DFT results

NbAu₄(110) slab (I4/m, no. 87), 4.5 Å thick
functional: PBEsol+DMFT
max. long-lived d moment (PM state): 0.769 Bohr magnetons
max. instantaneous d moment: 1.954 Bohr magnetons
quasiparticle mass enhancement: 1.487

BaCoO3 (R-3m), Ir substituting for Co (site 1 of 2), 1 in 6
functional: HSE03
net μ_spin per cell: 10 Bohr magnetons
largest atomic spin magnetic moment: 3.138 Bohr magnetons

CaSeO3 (P21/c)
functional: HSE06
computed largest E_g near the Fermi energy: 5.905 eV
computed energy gap between occupied and unoccupied states: 5.905 eV

Ba₂Ir₃O₉ (I23, no. 197), substitutional cobalt impurity at the iridium site, 1 out of 6
functional: LDA
remark: doubtful: it includes the strain energy of another functional's geometry
energy of substitution: 0.0 eV

Ge₂As₂Te₅ (P3̄m1, no. 164), substitutional antimony impurity at the arsenic site, 1 out of 8
functional: SOGGA
remark: doubtful: it includes the strain energy of another functional's geometry
energy of substitution: -0.1 eV

YScInN3 (P2/m), O substituting for N (next to 3 In, 1 Sc and 2 Y), 1 in 12
functional: r2SCAN+D3(BJ)-ATM
energy of substitution: -2.5 eV

AgAl(100) slab (P4/nmm, no. 129), 5.7 Å thick
functional: HSE06
remark: doubtful: it includes the strain energy of another functional's geometry
specific surface energy: 1.0 J m-2

ScGe₃(001) slab (Cmcm, no. 63), 7.6 Å thick
functional: PBEsol
vacuum work function: 4.3 eV

Pb₄Sn₃S₄Se₃ (Cm, no. 8), substitutional arsenic impurity at the selenium site (site 1 of 3), 1 out of 9
functional: PBEsol
a: 7.217 Å
lattice constant b: 4.199 Å
c: 23.92 Å
mean distance between the dopant and its 6 nearest neighbours: 2.902 Å
lattice volume change on a per-atom basis: -0.594 %

Sc₅AlN₆ (Pmmm, no. 47), neutral missing scandium atom (site 3 of 3), 48-atom host supercell
functional: LDA
computed largest E_g near the Fermi energy: 0.364 eV
computed energy gap between occupied and unoccupied states: 0.000 eV

ScMnRh₂ (Fm3̄m, no. 225)
functional: LDA
N(E) within ~0.4 eV of E_F: 0.515 states/eV per atom
spin polarisation near the Fermi level: 38.80 %
largest atomic spin magnetic moment: 3.504 Bohr magnetons

In₃GaSe₂S₂ (Cm, no. 8), neutral missing indium atom (next to 1 Ga, 1 S and 2 Se), 24-atom host supercell
functional: optB86b-vdW
net μ_spin per cell: 0.947 Bohr magnetons
largest atomic spin magnetic moment: 0.149 Bohr magnetons

Ti₁₂Mo₂FeNi (Cmmm, no. 65)
functional: r2SCAN
atomic volume: 16 A^3/atom

TaNb2VN4 (P3m1)
functional: PBEsol
N(E) within ~0.4 eV of E_F: 0.169 states/eV per atom

Pd2Te2SeS (P3m1), sheet, 2 layers
functional: rVV10
N(E) within ~0.2 eV of E_F: 0.459 states/eV per atom

Nb₃In (P4/mmm, no. 123)
functional: HSE06
atomic volume: 19 A^3/atom
experiment: Nb3In (Pm-3n): volume = 18.64 Å³/atom (diffraction)